crystal; symmetry; method; remark; formation energy per atom [eV per atom]; lab value
Sn2ZnTe3; P-3m1, #164; SevenNet-0 (machine-learned potential); -; -0.28; -
TiWRu3Ni3; Pmm2, #25; PBEsol; doubtful: it includes the strain energy of another functional's geometry; -0.19; -
spinel cadmium aluminum oxide; -; SevenNet-0+D3(BJ) (machine-learned potential); -; -2.53; formation enthalpy = -1917 kJ/mol, or -2.838 eV/atom (298 K, Kubaschewski's thermochemical tables)
cubic perovskite caesium lead bromide; -; LAK; -; -1.66; -
LiSr2InSb2; Pmn21; PBE; -; -0.74; -
ordered GaP0.25As0.25Sb0.5; R3m, #160; PBE; -; -0.22; -
TaSnS4; P2/m, #10; r2SCAN+D3(BJ); -; -0.86; -
Zr3Ta3Ga4; Amm2, #38; PET-OMat-S (machine-learned potential); -; -0.35; -
Mn2RuPtAs2; Pmn2_1, #31; optB88-vdW; doubtful: it includes the strain energy of another functional's geometry; -0.08; -
Na2NdBiSb; P4/nmm; PBEsol; -; -0.40; -
NdFeSnGe; Immm, #71; PBE; -; -0.34; -
Pb2TeO5; C2/c, #15; LAK; doubtful: it includes the strain energy of another functional's geometry; -1.45; -
Ge3C; P-3m1, #164; PBEsol; doubtful: it includes the strain energy of another functional's geometry; 1.03; -
MnNiTe2; R-3m, #166; optB88-vdW; doubtful; -0.02; -
yttrium monoaluminate; Cm, #8; r2SCAN; -; -3.38; YAlO3 (perovskite, Pnma): formation enthalpy = -1813.4 kJ/mol (298 K)
HfSc2Fe; P4/mmm, #123; LDA; -; -0.07; -
ScAlSe3; P6_3/mmc, #194; PBEsol; -; -1.11; -
ZrTi7N4; Cm; r2SCAN; doubtful: it includes the strain energy of another functional's geometry; -1.43; -
Laves phase RbBi2; -; PET-OMAD-S (machine-learned potential); -; -0.33; -
B3Ta3N8; Pm, #6; LDA; doubtful: it includes the strain energy of another functional's geometry; -1.04; -
CsAlSe2; Fd-3m, #227; WC; -; -0.83; -
La2RuCuSb4; P-4m2, #115; PBE; -; -0.63; -
Ca3Ga; Fm-3m, #225; LDA; -; -0.16; -
silicon(IV) sulfide; Pa-3, #205; r2SCAN+D3(BJ); doubtful: it includes the strain energy of another functional's geometry; -0.31; SiS2 (Ibam): formation enthalpy = -250.6 kJ/mol (298 K)
GaAlNSb; Pmm2, #25; revPBE; doubtful: it includes the strain energy of another functional's geometry; -0.06; -
Hf3ZrCN3; Pmm2; PBE; -; -1.69; -
ordered Ta0.5Nb0.5Ge2; F222, #22; r2SCAN+rVV10; doubtful: it includes the strain energy of another functional's geometry; -0.26; -
ReSnS2Se2; P3m1, #156; rev-vdW-DF2; -; -0.21; -
In8P3As5; Amm2; r2SCAN; -; -0.38; -
HfTi2NbN4; P2/m, #10; PBE; -; -1.55; -
Cd3SeTe2; P6_3mc, #186; WC; doubtful: it includes the strain energy of another functional's geometry; -0.41; -
PdCo3Ge2Si2; Pm, #6; MACE-MPA-0 (machine-learned potential); -; -0.38; -